First-principles data

Compound; Symmetry; experiment; Method; Remark; Calculated band gap [eV]
ZrAsS; P4/nmm; -; HSE06; -; 0.00
double perovskite tricalcium tungstate; -; band gap 3.6 eV (powder, diffuse reflectance); DD-RSH-CAM with spin-orbit coupling; -; 5.98
Ca2Bi10O17; P1; -; G0W0 with spin-orbit coupling; -; 3.53
Ag16Mg7SnO32; I-4; -; HSE06; -; 0.00
BaSr3Ga8(SeO3)16; P1; -; HSE06; -; 5.78
CsZr2Br9; P2/c; -; r²SCAN+rVV10; -; 2.97
GdScS3; Pnma; band gap 2.1 eV (optical band gap); r2SCAN; -; 2.09
Ag3Mn(IO3)6; P-1; -; r2SCAN; -; 1.15
Pd6Au5Bi; Immm; -; r2SCAN; -; 0.00
CsZnInSe3; Cmcm; -; r²SCAN+rVV10; -; 1.53
LaGaSn; P3m1; -; r²SCAN+rVV10; -; 0.00
LaFeNi8Ge4; I4/mcm; -; r2SCAN; -; 0.00
BaSm4Si3O12Se; P-6; -; HSE06; 4f levels left out; 3.56
Cu2SnSeS2; Cmc21; -; HSE06; -; 0.60
Y17Ir6SbO36; P1; -; r²SCANh; -; 3.27
CdZnSi2As4; I-4; -; DD-r²SCANH with spin-orbit coupling; -; 1.67
Hf3Zr2Ge3; P63/mcm; -; r2SCAN; -; 0.00
K2ZrO3 (potassium zirconate); Pnma; -; an optimally tuned hybrid with spin-orbit coupling; -; 6.54
SrTa2O3(PO4)2; R-3m; -; r2SCAN; -; 3.15
Ta11WSi24; C2; -; PBEsol; -; 0.00
Cs12SrHg11Sb12Se36; Cm; -; HSEsol; -; 1.80
Li2IrAl; F-43m; -; PBEsol; -; 0.00
monoclinic ZrO2; P21/c; band gap 5.83 eV (monoclinic, direct); PBE0; -; 6.04
CoGa7Si8O28; P1; -; r2SCAN; -; 1.51
Ba24HfSn7O40; I-4m2; -; HSE06; -; 3.04
Be35MoSe36; Cm; -; r2SCAN; -; 0.69
ZnSiO3 (zinc metasilicate); Ibam; -; HSE06; -; 5.39
gratonite Pb9As4S15; -; band gap 1.59 eV (gratonite, powder, diffuse reflectance spectroscopy); G0W0 with spin-orbit coupling; -; 2.04
NH4NO3-II; -; -; HSE06; -; 5.19
Bi2Te2S; R-3m; band gap 0.22 eV (polycrystal, from the Seebeck coefficient against temperature); HSE06+D3; -; 0.44
delta-LiV2O5; -; -; HSE06; -; 1.24
SrLaAl3O7; Cmm2; -; DD-r²SCANH with spin-orbit coupling; -; 7.78